DFT results

Q: What does DFT (PBE) give for tetragonal Ba2O8Si2Zr in P4bm, No. 100 (remark: doubtful)?
A: The harmonic mean of the directional hole effective masses is 3.146 m_0.

Q: What does PBE+U give for rhombohedral CsF9K2Ni3 in R-3m, No. 166?
A: The E_f is -2.63 eV atom⁻¹.

Measurements on K (Im-3m) find a volume of 71.77 Å³/atom (66 K, diffraction).
Task: estimate the r2SCAN meta-GGA result for body-centered cubic potassium.
Answer: volume 76.3 A^3/atom

Task: estimate the rev-vdW-DF2 result for rhombohedral I4PbSn in R-3m, No. 166 (+1.5% (0001) biaxial strain).
Answer: harmonic mean of the directional hole effective masses 0.896 m_0, strain energy Es 1.531 meV/atom and avg. in-plane stress (+ = tension) 0.386 GPa

Task: estimate the PET-MAD-S 1.6+D3(BJ) (machine-learned potential) result for GaAl2As3 in P3m1 (-2.4% biaxial strain in the (0001) plane).
Answer: strain energy Es 13.30 meV/atom and avg. in-plane stress (+ = tension) -4.074 GPa

As measured, unstrained ZnGeN2 (Pna21) has a highest zone-centre phonon of 785.9 cm⁻¹ (single crystal, polarized micro-Raman).
Q: What does DFT (PBEsol) give for trigonal ZnGeN2 (zinc germanium nitride) in P3m1, No. 156 (+2.25% (0001) biaxial strain, out-of-plane dimension fixed) (remark: without LO-TO splitting)?
A: The highest Γ-point phonon frequency is 738 cm⁻¹.

Task: estimate the r2SCAN meta-GGA result for trigonal Nb2W in P-3m1, No. 164 (+1% (0001) biaxial strain).
Answer: volume 17.2 A^3/atom

Q: What does r2SCAN meta-GGA give for CuAsTe in Pnma?
A: The mass per unit volume is 5.953 g/cc, the average nearest-neighbour interatomic distance is 2.411 angstrom, the cell length a is 12.35 angstrom, the b lattice parameter is 4.196 angstrom, the c lattice constant is 5.730 angstrom and the ⟨d⟩ from the Te site to its 4 NNs is 2.567 angstrom.